TlSe-type In0.5Ga0.5Te (I4/mcm), -2% biaxial strain in the (110) plane / DFT-HSE06 / strain energy 4.725 meV atom⁻¹ / direction-averaged in-plane stress σip (positive for tension) -1.227 GPa
Al2BiSbTe4 (P2/m) / PET-OMAD-S (machine-learned potential) / Voigt–Reuss–Hill shear modulus 18.90 GPa / Hill Young's modulus EH 50.78 GPa / VRH Poisson's ratio 0.344 / polycrystalline longitudinal sound velocity 3.398 km s⁻¹ / transverse wave speed cT in a polycrystalline solid 1.659 km s⁻¹ / ΘD (elastic) 184.8 K
Ag3Pt2 (Immm) / DFT-PBEsol / V/N 15.9 Å^3/atom
Ga2NAs (P-4m2) / DFT-PBEsol / V/N 16.3 Å^3/atom
Mg2Se5TeZn4 (P3m1) / DFT-PBEsol / electron band mass 0.12 m_e
AlCNSi (P3m1), -3% biaxial strain in the (11-20) plane / vdW-DF3-opt1 / strain energy 28.37 meV atom⁻¹ / direction-averaged in-plane stress σip (positive for tension) -14.48 GPa
Si6VWZr (Fmm2) / PET-MAD-S 1.6 (machine-learned potential) / formation energy per atom -0.28 eV atom⁻¹
ordered Mg0.5Zn0.5La (P4/mmm) / DFT-PBEsol / lowest optical phonon frequency at Γ (imaginary shown as negative) 84.51 cm-1 / ρph(300 K) in the ab plane 60.16 μΩ·cm / phonon-limited electrical resistivity ρc at room temperature 35.81 μΩ·cm / λep 0.522 / electron mean free path at room temperature 3.538 nm
InGaP2 (R3m) / DFT-r2SCAN / lowest optical phonon frequency at Γ (imaginary shown as negative) 48.26 cm-1
HfZr3C (Pm-3m), on the lattice of HfZr3O / DFT-r2SCAN / DOS near EF (about ±0.2 eV) 1.038 states/eV per atom
AuGaHf (F-43m) / MACE-MPA-0 (machine-learned potential) / V/N 20.6 Å^3/atom
MgScPdIn (F-43m) / DFT-HSE06 / theoretical band-gap energy 0.00 eV
Ni2ReTi3 (P4/mmm) / MACE-MPA-0 (machine-learned potential) (remark: without LO-TO splitting) / highest phonon wavenumber at q = 0 (without LO–TO splitting) 273 cm-1
gamma-NOTa / DFT-HSE06 / theoretical minimum direct band gap 3.597 eV; vs experimental value: smallest direct gap = 2.59 eV (powder, optical)
F4H2KTl (I422) / DFT-PBEsol / bulk modulus B 30 GPa
Ac2O4Zn (I4/mmm) / DFT-PBEsol / lowest optical phonon frequency at Γ (imaginary shown as negative) 52.84 cm-1
ordered In0.25Ga0.75As0.75Sb0.25 (P3m1) / DFT-PBEsol / bulk modulus B 59 GPa
Ta2TiWC3 (R3m) / SCAN / DOS near EF (about ±0.2 eV) 0.450 states/eV per atom
AuF4Na (I4/mcm) / r²SCAN+D3(BJ) / highest zone-center phonon frequency of the computed cell 584.0 cm-1
Al3As2P (P3m1) / DFT-PBEsol / V/N 22.1 Å^3/atom
LaYTa2O8 (P2) / DFT-r2SCAN / electron band mass 1.68 m_e
NTaTi3 (Pm-3m) / rev-vdW-DF2 / DOS near EF (about ±0.2 eV) 0.581 states/eV per atom
Ag5Cu3 (P4/mmm), -0.75% uniaxial strain along [110] / DFT-HSE06 / V/N 15.6 Å^3/atom
lonsdaleite Si, +1.5% shear strain between [1-100] and [0001] / SCC-DFTB (tight binding) (remark: without LO-TO splitting) / highest phonon wavenumber at q = 0 (without LO–TO splitting) 509 cm-1; vs experimental value: unstrained Si (4-layer polytype, P63/mmc): highest zone-centre phonon = 516 cm⁻¹ (powder, Raman at room temperature)
GeMgP2 (I-42d) / SevenNet-0 (machine-learned potential) / V/N 22.6 Å^3/atom
CaCrMnP2 (I-4m2), -1.5% biaxial strain in the (100) plane / DFT-HSE06 / net magnetic moment μ 1.24 μB per atom
LaO6PbSb (P312), +1% biaxial strain in the (11-20) plane / DFT-HSE06 / theoretical band-gap energy 3.68 eV
FGaLi2O2 (P-3m1) / DFT-PBEsol / n_avg (long-wavelength limit, mean over directions) 1.770 / Δn (ne − no) -0.155
Li3N (Pm-3m), +3% uniaxial strain along [001] / DFT (LDA) / strain energy 4.463 meV atom⁻¹ / uniaxial tensile stress (negative in compression) 3.202 GPa
As2NiSrTi (I-4m2) / DFT-PBEsol / bulk modulus B 72 GPa
AsGeLa2Pd2 (P-6m2), at 2 GPa / PET-OMAD-S (machine-learned potential) (remark: without LO-TO splitting) / highest phonon wavenumber at q = 0 (without LO–TO splitting) 211 cm-1
VW (Fd-3m) / DFT (LDA) / formation energy per atom -0.09 eV atom⁻¹